Calculated properties

Task: estimate the r2SCAN+rVV10 result for the (0001) surface of RbCu2Si in P63/mmc.
Answer: work function 1.79 eV

Q: What does PBE give for the (01-11) surface of Pt2In3 in P-3m1?
A: The work function is 4.15 eV.

Q: What does r2SCAN give for a (011)-oriented surface of Fe1 P1 W1 in Pnma?
A: The work function is 4.31 eV.

Task: estimate the r2SCAN result for the (20-1) surface of Pb in Fm-3m.
Answer: work function 3.62 eV
When Pb (Fm-3m) is measured, the work function is 4.2 eV.

Task: estimate the PBE result for a (110)-oriented surface of B4 Ba1 Ru4 in P4<sub>2</sub>/n.
Answer: work function 2.51 eV

Task: estimate the PBE result for a (0001)-oriented surface of 1T-nickel ditelluride in P-3m1 (no spin).
Answer: work function 4.55 eV
Measurements on it find a work function of 4.5 eV (single crystal, (0001) face, 300 K, low-energy cutoff in two-photon photoemission).

Task: estimate the r2SCAN+rVV10 result for the (101) surface of HfHg in P4/mmm.
Answer: work function 4.43 eV

Q: What does r2SCAN+rVV10 give for a (210)-oriented surface of Pd1 Sb1 Sr1 in Pnma?
A: The work function is 3.74 eV.

Task: estimate the PBE result for a (001)-oriented surface of Re1 Sc1 in P4/nmm.
Answer: work function 3.75 eV

Q: What does r2SCAN+rVV10 give for a (0001)-oriented surface of Rb2 Sb4 Sn1 Ta3 in R-3m?
A: The work function is 1.70 eV.

Q: What does r2SCAN+rVV10 give for a (10-1)-oriented surface of Ac1 Pt1 Sn1 in P2<sub>1</sub>/c?
A: The work function is 3.37 eV.

Task: estimate the PBE result for a (110)-oriented surface of ordered Mg<sub>0.5</sub>Hg<sub>0.5</sub> in Pm-3m.
Answer: work function 4.00 eV